DFT results

Mn4RuGe [Cmmm] | DFT (r2SCAN) | largest atomic moment: 3.69 μB | magnetisation: 0.00 T | size of the spin polarisation at Fermi level: 0.00 % | lead of parallel spins over the best other order: -171 meV per magnetic atom
alpha-NaMnO2 | DFT (r2SCAN) | largest atomic moment: 3.22 μB | magnetisation: 0.00 T | lead of parallel spins over the best other order: -73 meV per magnetic atom [experiment: ordered moment = 2.92 μB (for Mn, neutron powder diffraction)]
Fe3Ge2 [P-6m2] | DFT (r2SCAN) | largest atomic moment: 2.72 μB | magnetisation: 1.19 T | size of the spin polarisation at Fermi level: 34 % | lead of parallel spins over the best other order: 46 meV per magnetic atom [experiment: Fe1.5Ge (alloy, Ni2In type, P63/mmc): saturation moment per atom = 0.84 μB]
CeAuCd [P-62m] | DFT (r2SCAN) (remark: the magnetic order is undecided) | largest atomic moment: 1.05 μB | magnetisation: 0.19 T | size of the spin polarisation at Fermi level: 14 % | lead of parallel spins over the best other order: 1 meV per magnetic atom
AgFeV2O7 [P-1] | r2SCAN+U | largest atomic moment: 3.98 μB | magnetisation: 0.00 T | lead of parallel spins over the best other order: -4 meV per magnetic atom
BaCu8Mg2V6O26 [Pm] | r2SCAN+U | largest atomic moment: 0.71 μB | magnetisation: 0.00 T | lead of parallel spins over the best other order: -10 meV per magnetic atom
CrAl3 [Pm-3m] | DFT (r2SCAN) | largest atomic moment: 2.91 μB | magnetisation: 0.57 T | size of the spin polarisation at Fermi level: 4 % | lead of parallel spins over the best other order: 75 meV per magnetic atom
Heusler Co2HfSn [Fm-3m] | DFT (r2SCAN) | largest atomic moment: 1.23 μB | magnetisation: 0.39 T | size of the spin polarisation at Fermi level: 100 % | lead of parallel spins over the best other order: 126 meV per magnetic atom [experiment: saturation moment per atom = 0.5025 μB (polycrystal, SQUID magnetometry)]
alabandite (MnS) | DFT (r2SCAN) | largest atomic moment: 4.30 μB | magnetisation: 0.00 T | lead of parallel spins over the best other order: -116 meV per magnetic atom [experiment: ordered moment = 4.54 μB (powder, for Mn, 4.2 K, neutron diffraction)]
Cr4SnSe8 [F-43m] | DFT (r2SCAN) (remark: the magnetic order is undecided) | largest atomic moment: 2.92 μB | magnetisation: 0.46 T | size of the spin polarisation at Fermi level: 81 % | lead of parallel spins over the best other order: 3 meV per magnetic atom
Ba2Cu(PO4)2 [C2/m] | r2SCAN+U | largest atomic moment: 0.72 μB | magnetisation: 0.00 T | lead of parallel spins over the best other order: -10 meV per magnetic atom
Sc3As2 [Pnma] | DFT (r2SCAN) (remark: the magnetic order is undecided) | largest atomic moment: 0.17 μB | magnetisation: 0.10 T | size of the spin polarisation at Fermi level: 5 % | lead of parallel spins over the best other order: 3 meV per magnetic atom
Fe2Be [I4/mcm] | DFT (r2SCAN) | largest atomic moment: 2.67 μB | magnetisation: 1.87 T | size of the spin polarisation at Fermi level: 34 % | lead of parallel spins over the best other order: 178 meV per magnetic atom
Rb3Pd4F12 [Im-3m] | DFT (r2SCAN) | largest atomic moment: 0.92 μB | magnetisation: 0.00 T | size of the spin polarisation at Fermi level: 0.00 % | lead of parallel spins over the best other order: -132 meV per magnetic atom
CaLaFeTaO6 [Pc] | DFT (r2SCAN) | largest atomic moment: 3.41 μB | magnetisation: 0.00 T | lead of parallel spins over the best other order: -6 meV per magnetic atom
full-Heusler Co2FeSi | DFT (r2SCAN) | largest atomic moment: 3.10 μB | magnetisation: 1.59 T [experiment: ordered moment = 2.6 μB (L2_1 full Heusler, for Fe, 300 K, XMCD at L2), saturation magnetisation = 1.546 T (bulk)]
Fe2MnGe [Fm-3m] | DFT (r2SCAN) | largest atomic moment: 2.97 μB | magnetisation: 0.00 T | size of the spin polarisation at Fermi level: 0.00 % | lead of parallel spins over the best other order: -109 meV per magnetic atom [experiment: Fe2MnGe (hexagonal DO19, P63/mmc): saturation moment per atom = 1.255 μB (5 K, vibrating sample magnetometry)]
C15b ZrNi5 | DFT (r2SCAN) | largest atomic moment: 0.70 μB | magnetisation: 0.25 T | size of the spin polarisation at Fermi level: 61 % | lead of parallel spins over the best other order: 63 meV per magnetic atom
NiIrF6 [R-3] | DFT (r2SCAN) | largest atomic moment: 1.73 μB | magnetisation: 0.36 T | lead of parallel spins over the best other order: 7 meV per magnetic atom
Ca2FeO4 [Cmce] | DFT (r2SCAN) (remark: the magnetic order is undecided) | largest atomic moment: 3.04 μB | magnetisation: 0.53 T | size of the spin polarisation at Fermi level: 32 % | lead of parallel spins over the best other order: 1 meV per magnetic atom
Fe3Co [P4/mmm] | DFT (r2SCAN) | largest atomic moment: 2.87 μB | magnetisation: 2.48 T | size of the spin polarisation at Fermi level: 18 % | lead of parallel spins over the best other order: 220 meV per magnetic atom [experiment: Fe3Co (phase not stated): saturation magnetisation = 2.504 T (298 K)]
Cu2MgV2O8 [P-1] | r2SCAN+U | largest atomic moment: 0.69 μB | magnetisation: 0.00 T | lead of parallel spins over the best other order: -6.2 meV per magnetic atom
FeIrO4 [Cmmm] | DFT (r2SCAN) | largest atomic moment: 3.72 μB | magnetisation: 0.58 T | lead of parallel spins over the best other order: 5 meV per magnetic atom
shandite Rh3Sn2S2 [R-3m] | r2SCAN+rVV10 (remark: the magnetic order is undecided) | largest atomic moment: 0.14 μB | magnetisation: 0.05 T | size of the spin polarisation at Fermi level: 5 % | lead of parallel spins over the best other order: 3.1 meV per magnetic atom
MnSbSe2Cl [C2/m] | DFT (r2SCAN) | largest atomic moment: 4.43 μB | magnetisation: 0.00 T | lead of parallel spins over the best other order: -18 meV per magnetic atom
FeGa2Se4 [P-42m] | DFT (r2SCAN) | largest atomic moment: 3.31 μB | magnetisation: 0.00 T | lead of parallel spins over the best other order: -24 meV per magnetic atom
YMo16O44 [P1] | r2SCAN+U | largest atomic moment: 1.34 μB | magnetisation: 0.01 T
Mg2MnTiO5 [Ima2] | r2SCAN+U | largest atomic moment: 4.04 μB | magnetisation: 0.00 T | lead of parallel spins over the best other order: -25 meV per magnetic atom
FePt5 [Cmmm] | DFT (r2SCAN) | largest atomic moment: 3.56 μB | magnetisation: 0.68 T | size of the spin polarisation at Fermi level: 15 % | lead of parallel spins over the best other order: 36 meV per magnetic atom
Ca2HoMoO6 [P21/c] | DFT (r2SCAN) (remark: 4f moments left out; the magnetic order is undecided) | largest atomic moment: 0.52 μB | magnetisation: 0.09 T | lead of parallel spins over the best other order: 0.0 meV per magnetic atom
Ba2VO4 [P21/c] | DFT (r2SCAN) (remark: the magnetic order is undecided) | largest atomic moment: 0.67 μB | magnetisation: 0.10 T | lead of parallel spins over the best other order: 0.0 meV per magnetic atom
Zn3MnFe8O16 [R3m] | r2SCAN+U | largest atomic moment: 4.02 μB | magnetisation: 0.00 T | lead of parallel spins over the best other order: -65 meV per magnetic atom